DFT results

Within PET-MAD-S 1.6 (machine-learned potential), GaSe (P6_3/mmc) is found to have a volume of 20.7 Å³ per atom. Experimentally, GaSe (P-6m2) has a volume of 24.14 Å³/atom (diffraction).

Within DFT-LDA, epsilon-FeSi-type NiSi is found to have a density of states within about 0.2 eV of the Fermi level of 0.335 states/eV per atom.

Within PBEsol+D3, a neutral Al vacancy (site 3 of 4) in Al4SeS3 (P3m1) (32-atom cell, from the pure elements) (remark: doubtful: it includes the strain energy of another functional's geometry) is found to have a formation energy of 2.95 eV.

Neutral antisite Zn on the Cd sublattice (ZnCd) in CdZnSn2O6 (R3) (cell size N_atoms = 40) was studied in DFT (PBE), where its mean outward shift of the defect site's first shell of neighbours equals -0.093 Å and its largest shift of a host atom equals 0.149 Å.

Within DFT (PBE), hexagonal diamond Si (0001) (P6_3/mmc) (H-terminated 19.1 Å slab) is found to have a surface energy relative to the bulk and H2 molecules of 0.106 J/m².

ordered AlP0.5As0.5 (11-20) (R3m) (film 7.9 angstroms in thickness) was studied in PBE+D3, where its electron affinity equals 4.26 eV.

Within DFT (PBE), a (0001) film of Sc2O3 (about 7 Å thick, with S for the outermost O) is found to have a work function of 5.50 eV.

Within DFT (PBE), Pt5PdSi3 (100) (C2) (film 6.1 angstroms in thickness) is found to have a mean distance to the nearest neighbour of 2.440 Å, a distance between the film's outermost nuclei of 4.078 Å and a shortest distance between two atoms of 2.418 Å.

Within DFT (PBEsol), ordered Ca0.5Sr0.5O2 (100) (I422) (film 9.7 angstroms in thickness) is found to have a mean distance to the nearest neighbour of 1.807 Å, a distance between the film's outermost nuclei of 7.941 Å and a shortest distance between two atoms of 1.484 Å.

PdAu (R-3m) ((0001) biaxial strain ε = +0.8% (a {111} plane of the underlying cubic structure)) was studied in rSCAN (remark: doubtful), where its density of states within about 0.4 eV of the Fermi level equals 0.600 states/eV per atom.

Within DFT (PBEsol), a S substitutional on As (SAs) (next to 2 Ga and 2 In) in In3GaAs3Bi (Amm2) (1-in-12 replacement) is found to have a substitution energy of -0.10 eV.

ZrMoP (10-10) (P-62m) (film 17.9 angstroms in thickness) was studied in DFT (PBE) (remark: doubtful: it includes the strain energy of another functional's geometry), where its surface energy equals 2.30 J/m².

ordered Sn0.5Si2.5C (010) (Cm) (film 5.4 angstroms in thickness) was studied in DFT (PBE), where its work function equals 4.93 eV.

A neutral Nb monovacancy (VNb) in TaNbS3Se (P3m1) (cell size N_atoms = 24) was studied in DFT-LDA, where its density of states within about 0.4 eV of the Fermi level equals 0.616 states/eV per atom.

Within DFT (PBEsol), ZrVCoSi2 (I-4m2) is found to have a density of states within about 0.4 eV of the Fermi level of 0.847 states/eV per atom, a spin polarisation near the Fermi level of 14.74 % and a largest spin moment on one atom of 0.847 μB.

Sn4Ge3 (C2/m) was studied in DFT (PBE), where its lattice constant a equals 13.47 Å, its lattice constant b equals 4.367 Å, its lattice constant c equals 6.740 Å, its density equals 6.455 g/cm³, its mean distance to the nearest neighbour equals 2.920 Å and its β of the conventional cell equals 116.0 °.